[r2SCAN] cubic TaCo2 (Fd-3m), at the lattice parameters of PuCo2: density of states within about 0.2 eV of the Fermi level = 1.125 states/eV per atom, spin polarisation near the Fermi level = -6.02 %, largest spin moment on one atom = 1.683 μB
[r2SCAN] monoclinic HgSnZn2Te4 (C2/m): mean distance from the Hg site to its 6 nearest neighbours = 3.094 Å
[r2SCAN] La3CoInS7 (P63), spins alternating (0001) planes: largest spin moment on one atom = 1.851 μB
[r2SCAN] Ni4Au2CuAgPb8 (C2/m): lattice constant a = 10.64 Å, lattice constant b = 8.610 Å, lattice constant c = 9.115 Å, density = 12.01 g/cm³, mean distance to the nearest neighbour = 2.665 Å, β of the conventional cell = 125.6 °
[HSE06] tetragonal TaNb2Mo3 (I4/mmm): density of states within about 0.4 eV of the Fermi level = 0.593 states/eV per atom
[rVV10] C2H7N3O2 (P-1), +2.4% biaxial strain in the (010) plane: volume = 8.0 Å³ per atom [experiment: unstrained C2H7N3O2 (P-1): volume = 7.98 Å³/atom (293 K, diffraction)]
[PBEsol] tetragonal LiZnCdGaSe4 (I-4), (110) plane strained biaxially by +0.75%: calculated smallest direct gap = 1.445 eV
[r2SCAN] Cd4HgTe2Se3 (Cm), -1.5% biaxial strain in the (100) plane: lattice constant a = 7.859 Å, lattice constant b = 4.402 Å, lattice constant c = 18.13 Å, density = 6.114 g/cm³, mean distance to the nearest neighbour = 2.683 Å, shortest distance from Hg to its first shell of neighbours = 2.676 Å